NiAs-type TiSe in P6_3/mmc, #194 was studied in HSE06, where its minimum optical phonon frequency ω_min at the Γ point (imaginary modes negative) equals 177.4 cm-1.

Within TM, InGa3Al4As8 in C2 (remark: doubtful: it includes the strain energy of another functional's geometry) is found to have a ΔHf of -0.32 eV per atom.

Within r2SCAN, Ni7Si in P-6m2 (remark: doubtful) is found to have a B0 of 222 GPa.

As2 Au1 Pt1 in P-3m1, #164 was studied in WC, where its volume per atom equals 19.1 A^3/atom.

Within PET-OMat-S (machine-learned potential), LaMn2SiGeC in P4mm is found to have a minimum optical phonon frequency ω_min at the Γ point (imaginary modes negative) of 150.3 cm-1.

Ag1 Au1 La6 O12 in C2/m, #12 (ε_biax = -3% in the (001) plane) was studied in HSE06, where its maximum distance from Ag to its first-shell neighbors equals 1.972 angstrom and its perpendicular strain ε⊥ along the (001) normal equals 3.641 %.

N2 Nb1 Ta1 in Imm2, #44 (ε_biax = -2% in the (001) plane) was studied in HSE06@PBE, where its calculated minimum vertical band gap equals 1.298 eV.

Within r2SCAN+D3(BJ), C14H30Cl2N4O8 in P1, #1 (at 1 GPa) (remark: doubtful: the cell isn't fully relaxed) is found to have a minimum optical phonon frequency ω_min at the Γ point (imaginary modes negative) of 39.40 cm-1.

Within rev-vdW-DF2, Cl1 O1 Y1 in Pmmn, #59 is found to have a ΔHf of -3.28 eV per atom. When Cl1 O1 Y1 (P4/nmm) is measured, the formation enthalpy is -1020 kJ/mol (powder, 298 K, oxide melt drop solution calorimetry).

Within r2SCAN, Ru2 Sc3 Zn4 in C2/m, #12 is found to have a ρ of 6.666 g/cm³, a mean NN distance of 2.587 angstrom, a lattice constant a of 9.711 angstrom, a b of 4.090 angstrom, a c-axis length of 8.626 angstrom and a β (conventional cell) of 119.5 degrees.

Within M06-SX, Be1 Cd1 Se3 Zn1 in Imm2, #44 is found to have a calculated minimum vertical band gap of 2.677 eV.

Within PET-MAD-S 1.6 (machine-learned potential), Al1 Au1 Zr1 in Pnma, #62 is found to have a ΔHf of -0.71 eV per atom.

Within LDA, Fe3 N8 in R-3m, #166 (120° magnetic order) is found to have a total magnetic moment per atom of 0.00 μB per atom.

Au6InSb in Pmm2 (+3% uniaxial strain along [100]) was studied in r2SCAN+SOC, where its calculated bandgap energy equals 0.00 eV.

Within optB88-vdW, Zn2HgSe2Te in Cm (remark: doubtful: it includes the strain energy of another functional's geometry) is found to have a ΔHf of -0.46 eV per atom.

Within HSE06, Ba3 Nb4 O15 Sr2 in P3m1, #156 is found to have a ΔHf of -3.07 eV per atom.

C2 N2 S3 in Pnma, #62 (at 4 GPa) was studied in rVV10, where its volume per atom equals 15.9 A^3/atom. As measured, C2 N2 S3 (Pnma) at ambient pressure has a volume of 20.20 Å³/atom (diffraction).

HfAlGe in Cmcm was studied in LAK, where its ΔHf equals -0.37 eV per atom.

Within r2SCAN, Ta2O5 in C2/m (at 12 GPa) is found to have a calculated minimum vertical band gap of 2.639 eV. Measurements on Ta2O5 (Amm2) at ambient pressure find a band gap of 4.0 eV (powder, diffuse reflectance).

Within r2SCAN, Ag1 Au3 Bi2 In2 in Cm, #8 (remark: doubtful: it includes the strain energy of another functional's geometry) is found to have a ΔHf of -0.01 eV per atom.

Within r2SCAN, Ag4 Mg1 Ti1 in Cmmm, #65 is found to have a volume per atom of 17.1 A^3/atom.

Ge1 Mo1 Ru1 in P-6m2, #187 was studied in LDA, where its ΔHf equals -0.19 eV per atom.

Cd2 Mg3 O8 Zn3 in Cm, #8 (at 6 GPa) was studied in HSE06@PBE, where its calculated minimum vertical band gap equals 2.082 eV.

Se10 Sn2 Ti1 Zr2 in P3m1, #156 (-1.6% axial strain in the [1-100] direction) was studied in rev-vdW-DF2, where its volume per atom equals 24.9 A^3/atom.

Within SOGGA, Zr2PdCu3Al2 in P3m1 is found to have a ΔHf of -0.48 eV per atom.

Within SevenNet-0 (machine-learned potential), Li3AuF6 in R3 is found to have a ΔHf of -2.11 eV per atom.

Cl6 W1 in R-3, #148 (sheared by +4.5% between the [1-100] and [11-20] axes) was studied in HSE06+D3 (remark: doubtful), where its CBM effective mass equals 1.35 m₀.

Ti2W7 in P-3m1 was studied in MACE-MPA-0 (machine-learned potential), where its volume per atom equals 16.1 A^3/atom.

Sc2CuO4 in I4/mmm was studied in MACE-MPA-0 (machine-learned potential) (remark: without LO-TO splitting), where its highest optical phonon frequency at Γ equals 665 cm-1.

Within r2SCAN, Cd4 Pb1 S3 Te2 in Cm, #8 is found to have a volume per atom of 30.6 A^3/atom.

Within HSE06, CaLaGaSn in Amm2 is found to have a ΔHf of -0.74 eV per atom.

Within PBEsol, Li2 Se3 Si1 in Cc, #9 is found to have a minimum optical phonon frequency ω_min at the Γ point (imaginary modes negative) of 52.28 cm-1, an average ε∞ of 5.325 and an orientationally averaged refractive index in the long-wavelength limit of 2.308.